DFT results

Calculations on AlGa₂SbAs₂ in Pm with r2SCAN meta-GGA yield a calculated smallest direct gap of 0.626 eV. With HSE06@PBE, we obtain for CsSnCl2Br in P4/mmm a calculated smallest direct gap of 1.058 eV. Measurements on CsSnCl2Br (alloy, Pm-3m) find a band gap of 2.42 eV (diffuse reflectance). With r2SCAN meta-GGA, we obtain for LiScF4 in R-3m a calculated smallest direct gap of 6.559 eV. With DFT (PBE), we obtain for a nanosheet of SnBrI a calculated smallest direct gap of 2.639 eV.